[GGA-PBEsol] ZnHgSe2 (space group P3m1, no. 156), (11-20) face, film 6.2 angstroms in thickness: calculated band gap = 1.50 eV
[DFT-LDA] BN (space group P-6m2), sheet, 1 layer: calculated band gap = 4.46 eV; vs experiment: BN (P-6m2): optical gap = 6.15 eV (nanostructure, 1 layer, 4 K, deep-UV reflectance contrast)
[optB88-vdW] AlN (space group F-43m): calculated band gap = 3.48 eV; vs experiment: band gap = 5.34 eV (zincblende)
[optB88-vdW] Cr (space group Im-3m), (110) surface, 10.0 Å film (remark: doubtful): calculated band gap = 0.00 eV; vs experiment: bulk Cr (Im-3m): band gap = 0 eV (a metal, no gap)
[r²SCAN] GeSiO4 (space group C2, no. 5): calculated band gap = 4.56 eV
[GGA-PBE] SnHfO4 (space group Cmmm, no. 65), (010) face, film 13.8 angstroms in thickness: calculated band gap = 1.72 eV
[PBE0@PBE] chalcopyrite AgGaS2 (space group I-42d): calculated band gap = 2.62 eV; vs experiment: band gap = 2.73 eV (chalcopyrite, 300 K)
[HSE] NaCl-type CaSe: calculated band gap = 3.08 eV; vs experiment: band gap = 3.85 eV (NaCl structure, 2 K, indirect, X-Gamma)
[PBE+D3(BJ)] CuTe2Cl (space group P2_1/c, no. 14), freestanding sheet, layer count 2: calculated band gap = 0.60 eV; vs experiment: bulk CuTe2Cl (P21/c): optical gap = 1.2 eV (single crystal, 298 K, spectral reflectance)
[GLLB-SC] wurtzite ZnTe (space group P6_3mc, no. 186), (11-20) face, film 6.4 angstroms in thickness: calculated band gap = 3.28 eV; vs experiment: ZnTe (P63mc): optical gap = 3.13 eV (nanostructure, 1.5 nm, (11-20) face, UV-Vis absorption)
[HSE03] PbTlI3 (space group Cmcm, no. 63), (110) face, film 13.1 angstroms in thickness: calculated band gap = 2.88 eV; vs experiment: bulk PbTlI3 (Cmcm): band gap = 2.3 eV
[HSE06@PBE] ZnCd3Te2Se2 (space group Amm2, no. 38): calculated band gap = 1.18 eV